{"compound": "W₅S₆Se₄", "space_group": "Cm, monoclinic", "system": "-0.8% (001) biaxial strain", "method": "r²SCAN+D3(BJ)", "lattice constant a [Å]": 15.69, "lattice constant b [Å]": 3.198, "lattice constant c [Å]": 11.27, "density [g/cm³]": 8.390, "mean distance to the nearest neighbour [Å]": 2.434, "shortest distance from W to its first shell of neighbours [Å]": 2.396}
{"compound": "Cr₂Y₂O₃S₃", "space_group": "P-4m2, tetragonal", "method": "DFT (LDA)", "density of states within about 0.2 eV of the Fermi level [states/eV per atom]": 0.362, "spin polarisation near the Fermi level [%]": 92.68, "largest spin moment on one atom [μB]": 2.853}
{"compound": "AlAg", "space_group": "P-6m2, hexagonal", "method": "PET-OMat-S (machine-learned potential)", "volume [Å³/atom]": 16.8, "experiment": "AlAg (R-3m): volume 17.18 Å³/atom (diffraction)"}
{"compound": "SnGeO₄", "space_group": "P-42₁m, tetragonal", "method": "DFT (r2SCAN)", "elastic constant C13 [GPa]": 160.1, "elastic constant C33 [GPa]": 506.3, "elastic constant C44 [GPa]": 118.0, "Poisson's ratio (Hill average)": 0.275, "longitudinal speed of sound in a polycrystal [km/s]": 7.633, "transverse speed of sound in a polycrystal [km/s]": 4.251}
{"compound": "HfZrS4", "space_group": "P-3m1", "system": "-1.6% uniaxial strain along [1-100]", "method": "LDA (VWN)", "electron effective mass [m_e]": 0.48}
{"compound": "VPrO₂S", "space_group": "P4/mmm, tetragonal", "method": "DFT-PBE", "volume [Å³/atom]": 14.6}
{"compound": "rock-salt BaS", "space_group": "Fm-3m", "system": "-1% uniaxial strain along [001]", "method": "DFT-PBE", "volume [Å³/atom]": 33.4, "experiment": "unstrained BaS (Fm-3m): volume 32.58 Å³/atom (diffraction)"}
{"compound": "GaSbSeTe₂", "system": "atomically thin sheet", "method": "HSE06@PBE", "remark": "doubtful", "ionization potential [eV]": 5.43}
{"compound": "RbKPtI6", "space_group": "F-43m", "method": "DFT-PBEsol", "formation energy [eV/atom]": -0.97}
{"compound": "Hf2ZrTiO8", "space_group": "C222", "system": "+2.4% biaxial strain in the (001) plane", "method": "DFT-PBEsol", "volume [Å³/atom]": 13.6}
{"compound": "ScInN2", "space_group": "P4/mmm", "method": "DFT-PBE", "lowest optical phonon at the zone centre (negative if imaginary) [cm⁻¹]": 147.9}
{"compound": "NbV₂TiSi₈", "space_group": "Pmm2, orthorhombic", "system": "+1% (001) biaxial strain", "method": "DFT (r2SCAN)", "lattice constant a [Å]": 3.498, "lattice constant b [Å]": 3.591, "lattice constant c [Å]": 13.25, "density [g/cm³]": 4.663, "mean distance to the nearest neighbour [Å]": 2.492, "shortest distance from Si to its first shell of neighbours [Å]": 2.391}